crystal, symmetry, experimental value, functional, result
CaLi5, "P6/mmm, hexagonal", -, r2SCAN, net magnetic moment 0.00 μB per atom
Pb3InPSe3, R3m, -, HSE06, calculated band gap 0.84 eV
Sc2TcZn3, R-3m, -, r2SCAN, volume 16.4 Å³ per atom
IrBaB, "Cmce, orthorhombic", -, r2SCAN, "spin polarisation of the current, negative for the minority spin 0.0 %; lowest plasma frequency of any direction 0.86 eV; highest plasma frequency of any direction 2.30 eV; resistivity times mean free path 50.3 10⁻¹⁶ Ω m²; resistivity times mean free path, along the best axis 31.6 10⁻¹⁶ Ω m²; resistivity times mean free path, along the worst axis 164.0 10⁻¹⁶ Ω m²"
KHf3N4, R-3m, -, r2SCAN, volume 13.3 Å³ per atom
In5RhLu, "P4/mmm, tetragonal", -, r2SCAN, density 9.05 g/cm³; energy above competing phases -15 meV/atom; cohesive energy 3.58 eV/atom; states at Fermi level 0.31 per eV per atom
BiRhLa, "F-43m, cubic", -, PBE, formation energy -0.72 eV per atom
smirnite (Bi2O5Te), -, band gap 3.21 eV, G0W0 with spin-orbit coupling, calculated band gap 3.53 eV